Calculated properties

r²SCAN+rVV10 run on HfZnP (Pnma, orthorhombic) finished: ΔHf = -0.62 eV/atom
r²SCAN+U run on Al2RuO6 (P42/mnm, tetragonal) finished: largest local moment = 1.37 μB, magnetisation μ0M = 0.28 T, magnitude of the spin polarization at the Fermi level = 80 %, energy by which FM order is favored over the best competing order = 28 meV per magnetic atom
r²SCAN+rVV10 run on Cs2ErInBr6 (I4/m, tetragonal) finished: ΔHf = -1.86 eV/atom
r²SCAN+U run on Cu2NiO2 (C2/c) finished: incompressibility = 82 GPa
DFT-r2SCAN run on BaClF5 (P21/m, monoclinic) finished: net magnetization = 0.00 Bohr magnetons per atom
DFT-r2SCAN run on ScTiCN (P4/mmm, tetragonal) finished: net magnetization = 0.00 Bohr magnetons per atom
DFT-r2SCAN run on Fe2Ti3N3 (I4/mmm, tetragonal) (remark: the magnetic order is undecided) finished: largest local moment = 2.61 μB, magnetisation μ0M = 0.00 T, magnitude of the spin polarization at the Fermi level = 0.00 %, energy by which FM order is favored over the best competing order = -4 meV per magnetic atom
r²SCAN+rVV10 run on C5H5N3S3 (C2/c, monoclinic), (40-3) facet finished: surface energy per unit area = 0.14 J m-2
DFT-r2SCAN run on ordered P2Se0.75S4.25 (C2, monoclinic) finished: atomic volume = 25.8 Å3/atom
r²SCAN+rVV10 run on Li(CF4)3(PF6) (P-1, triclinic) finished: calculated bandgap energy = 8.64 eV
DFT-HSE06 run on BeAlBO4 (Pnma, orthorhombic) finished: calculated minimum vertical gap between the valence and conduction bands = 8.04 eV
r²SCAN+rVV10 run on Au5SbS4 (P4/mmm, tetragonal) finished: ΔHf = 0.02 eV/atom
DFT-r2SCAN run on bismuth orthophosphate (C2/c, monoclinic) finished: net magnetization = 0.00 Bohr magnetons per atom
DFT-r2SCAN run on Hf4Mn5NiSi2 (Amm2, orthorhombic) finished: atomic volume = 14.9 Å3/atom
r²SCAN+rVV10 run on lithium aluminium oxide (I-42d, tetragonal) finished: ΔHf = -2.97 eV/atom [experimental value: LiAlO2 (P41212): formation enthalpy = -3.08 eV/atom (298 K, Kubaschewski's thermochemical tables)]
r²SCAN+U run on Ba8Mn3Ta4O24 (P-3m1, trigonal) finished: incompressibility = 133 GPa